How well do first-principles methods describe sudburyite (PdSb) (P63/mmc)?

Density
- lab: 9.37 g/cm³ (sudburyite, directly measured)
- calculated, r2SCAN meta-GGA: 9.19 g/cm³
- calculated, DFT-LDA: 9.581 g/cm³
- calculated, DFT (PBE): 8.969 g/cm³
- calculated, DFT (PBEsol): 9.4 g/cm³
- calculated, r2SCAN+rVV10: 9.31 g/cm³

Lattice constant c
- lab: 5.592 Å (B8_1 (NiAs type))
- lab: 5.591 Å
- lab: 5.587 Å (sudburyite)
- lab: 5.593 Å (NiAs type)
- calculated, r2SCAN meta-GGA: 5.646 Å
- calculated, DFT (PBE): 5.691 Å
- calculated, DFT (PBEsol): 5.573 Å
- calculated, DFT-LDA: 5.533 Å

Band gap
- lab: 0 eV (B8_1, a metal, no gap)
- calculated, PW91: 0.00 eV
- calculated, HSE06 hybrid DFT: 0.00 eV
- calculated, r2SCAN meta-GGA: 0.00 eV
- calculated, PBE+rVV10L: 0.00 eV
- calculated, DFT (PBEsol): 0.00 eV
- calculated, DFT (PBE): 0.00 eV
- calculated, rSCAN: 0.00 eV
- calculated, DFT-LDA: 0.00 eV
- calculated, r2SCAN+rVV10: 0.00 eV
- calculated, PBEsol+DMFT: 0.00 eV
- calculated, LDA (VWN): 0.00 eV
- calculated, vdW-DF-C09: 0.00 eV
- calculated, WC: 0.00 eV
- calculated, LAK: 0.00 eV

Lattice constant a
- lab: 4.075 Å (diffraction)
- lab: 4.077 Å (powder XRD)
- lab: 4.07 Å (NiAs type)
- calculated, DFT (PBE): 4.137 Å
- calculated, DFT-LDA: 4.063 Å
- calculated, DFT (PBEsol): 4.086 Å
- calculated, r2SCAN meta-GGA: 4.109 Å

Melting point
- lab: 800 °C, or 1073 K (thermal analysis)
- lab: 805 °C, or 1078 K (thermal analysis)
- calculated, DFT (PBEsol): 1018 K

Volume
- lab: 20.10 Å³/atom (diffraction)
- calculated, LAK: 22.26 Å³/atom
- calculated, vdW-DF3-opt2: 20.81 Å³/atom
- calculated, MACE-MPA-0 (machine-learned potential): 21.15 Å³/atom
- calculated, PBE+rVV10L: 20.8 Å³/atom
- calculated, PET-OMAD-S (machine-learned potential): 20.17 Å³/atom
- calculated, r2SCAN meta-GGA: 20.63 Å³/atom
- calculated, PET-OMat-S (machine-learned potential): 21.07 Å³/atom
- calculated, rSCAN: 20.64 Å³/atom
- calculated, DFT (PBE): 21.14 Å³/atom
- calculated, DFT (PBEsol): 20.16 Å³/atom
- calculated, AM05: 20.47 Å³/atom
- calculated, SevenNet-0 (machine-learned potential): 21.09 Å³/atom
- calculated, DFT-LDA: 19.76 Å³/atom
- calculated, SCAN: 20.3 Å³/atom

Superconducting temperature
- lab: 1.5 K (B8_1)
- calculated, anisotropic Eliashberg theory in r2SCAN: 1.2 K
- calculated, r2SCAN, by McMillan's formula: 1.1 K
- calculated, isotropic Eliashberg theory in r2SCAN: 1 K
- calculated, PBEsol with spin–orbit coupling, by Allen and Dynes formula: 1 K
- calculated, anisotropic Eliashberg theory in PBEsol: 0.9 K
- calculated, PBEsol with spin–orbit coupling: 0.88 K
- calculated, r2SCAN meta-GGA: 0.96 K
- calculated, r2SCAN, by Allen and Dynes formula: 1.1 K
- calculated, PBEsol with spin–orbit coupling, by McMillan's formula: 1 K
- calculated, isotropic Eliashberg theory in PBEsol: 0.7 K